{"formula": "Zr3AuAl3Si2", "sg": "#189", "xc": "HSE06", "enthalpy of formation [eV atom⁻¹]": -0.68}
{"formula": "ordered AlP0.5Sb0.5", "sg": "#160", "case": "uniaxial strain ∥ [0001]: +2.25%", "xc": "HSE06", "calculated direct band gap [eV]": 1.203, "strain energy [meV atom⁻¹]": 4.894, "uniaxial stress (+ tensile, − compressive) [GPa]": 2.828}
{"formula": "YAlO3", "sg": "#62", "case": "uniaxial strain ∥ [100]: -1.2%", "xc": "WC", "calculated direct band gap [eV]": 5.524}
{"formula": "Hf2N2AtBr", "sg": "#15", "xc": "rVV10", "bulk modulus [GPa]": 42}
{"formula": "BaSI", "sg": "#71", "xc": "PBEsol", "hole effective mass mh* harmonically averaged over directions [m_e]": 2.867, "Voigt–Reuss–Hill shear modulus [GPa]": 7.11, "Young's modulus E in the Hill approximation [GPa]": 19.07, "VRH Poisson's ratio": 0.341, "speed of sound (longitudinal, polycrystalline) [km/s]": 2.602}
{"formula": "W4GaGeC2", "sg": "#187", "xc": "r2SCAN", "density [g/cc]": 14.08, "average nearest-neighbor distance ⟨dNN⟩ [Å]": 2.271, "unit-cell edge length a [Å]": 3.118, "length of lattice vector c [Å]": 12.64, "average W-site bond length (3 nearest neighbors) [Å]": 2.126}
{"formula": "NbCo2Cu", "sg": "#225", "xc": "HSE03", "calculated electronic band gap [eV]": 0.00}
{"formula": "rock-salt ScSe", "sg": "Fm-3m", "experiment": "volume 20.09 Å³/atom (diffraction)", "xc": "SevenNet-l3i5 (machine-learned potential)", "volume per atom [Å³/atom]": 20.6}
{"formula": "HfAuGa", "sg": "F-43m", "case": "+3% biaxial strain in the (001) plane", "xc": "PBEsol0", "calculated direct band gap [eV]": 1.681}
{"formula": "TiZrSeTe3", "sg": "P3m1", "xc": "r²SCAN+rVV10", "remark": "without LO-TO splitting", "ω_max(Γ) [cm⁻¹]": 269}
{"formula": "MgCN2", "sg": "R-3m", "case": "+1% uniaxial strain along [0001]", "xc": "PBEsol", "remark": "doubtful", "mean phonon thermal conductivity κph at a temperature of 300 K [W m-1 K-1]": 24.07, "c-axis κ_lat at 300 K [W m-1 K-1]": 27.94}
{"formula": "Cd3WN4", "sg": "#121", "xc": "PET-OMAD-S (machine-learned potential)", "remark": "without LO-TO splitting", "ω_max(Γ) [cm⁻¹]": 872}